Simulation summary

[LDA] YScGaN₃ [P3m1]: direction-averaged hole mass m_h (harmonic mean) = 0.623 m₀
[rSCAN] cubic perovskite CsCdF₃, +1% biaxial strain in the (001) plane (remark: doubtful): direction-averaged hole mass m_h (harmonic mean) = 0.979 m₀
[PBEsol] wurtzite ZnS [P63mc], at 2.5 GPa: direction-averaged hole mass m_h (harmonic mean) = 0.445 m₀, isotropic shear modulus μ (Hill approximation) = 33.37 GPa, modulus of elasticity (Hill average) = 89.06 GPa, single-crystal elastic constant C11 = 136.8 GPa, single-crystal elastic constant C12 = 71.35 GPa; vs measured: ZnS (P63mc) at ambient pressure: hole mass = 0.49 m_e (in the basal plane, top), shear modulus = 33.3 GPa (single crystal), Young's modulus = 87.3 GPa (single crystal), C11 = 131.2 GPa, C12 = 59 GPa (single crystal, ultrasonic)
[PBE] BeHgS₂ [P4̄m2]: direction-averaged hole mass m_h (harmonic mean) = 0.316 m₀
[revTPSS] GaAl2N3 [I4/mmm]: direction-averaged hole mass m_h (harmonic mean) = 0.726 m₀
[r²SCAN] 3C-SiC [F4̄3m]: direction-averaged hole mass m_h (harmonic mean) = 0.478 m₀; vs measured: hole mass = 0.45 m_e (3C)
[r²SCAN] CaCN₂ [R3̄m], +0.8% biaxial strain in the (0001) plane: direction-averaged hole mass m_h (harmonic mean) = 0.875 m₀, energy relative to the unstrained structure = 0.441 meV/atom, average in-plane normal stress (+ tensile, − compressive) = 0.887 GPa
[PBE] cubic BAs [F-43m], -2.4% biaxial strain in the (111) plane: direction-averaged hole mass m_h (harmonic mean) = 0.244 m₀, energy relative to the unstrained structure = 18.44 meV/atom, average in-plane normal stress (+ tensile, − compressive) = -9.217 GPa
[PBEsol] zircon-type LuVO4 [I41/amd] (remark: doubtful): direction-averaged hole mass m_h (harmonic mean) = 6.748 m₀
[r²SCAN] chalcopyrite-type LiPN₂, +2% uniaxial strain along [100] (remark: doubtful): direction-averaged hole mass m_h (harmonic mean) = 1.155 m₀
[optB88-vdW] Sc₃AlN₄ [I4/mmm], +1% biaxial strain in the (001) plane: direction-averaged hole mass m_h (harmonic mean) = 0.350 m₀
[PBEsol] ZnO [F-43m], at 12 GPa: direction-averaged hole mass m_h (harmonic mean) = 0.392 m₀, isotropic shear modulus μ (Hill approximation) = 27.43 GPa, modulus of elasticity (Hill average) = 78.68 GPa, single-crystal elastic constant C11 = 213.6 GPa, single-crystal elastic constant C12 = 191.3 GPa; vs measured: ZnO (P63mc) at ambient pressure: Young's modulus = 123.5 GPa (bulk reference value, conventional grain size); ZnO (wurtzite, P63mc) at ambient pressure: hole mass = 0.59 m_e (single value); ZnO (zincite, P63mc) at ambient pressure: shear modulus = 44.2 GPa (polycrystal, 298 K, 99% dense, ultrasonic interferometry)
[PBEsol] AlBP₂ [P4̄m2], on the lattice of GaBP2: direction-averaged hole mass m_h (harmonic mean) = 0.317 m₀
[vdW-DF-C09] Sr₂ZnN₂ [I4/mmm] (remark: doubtful): direction-averaged hole mass m_h (harmonic mean) = 0.725 m₀
[PBEsol] In3P2As [I-4m2] (remark: doubtful: the gap is so narrow that the bands may be inverted): direction-averaged hole mass m_h (harmonic mean) = 0.052 m₀
[PBE] SrAlGeH [P3m1], +1% biaxial strain in the (0001) plane: direction-averaged hole mass m_h (harmonic mean) = 0.951 m₀, energy relative to the unstrained structure = 1.693 meV/atom, average in-plane normal stress (+ tensile, − compressive) = 1.458 GPa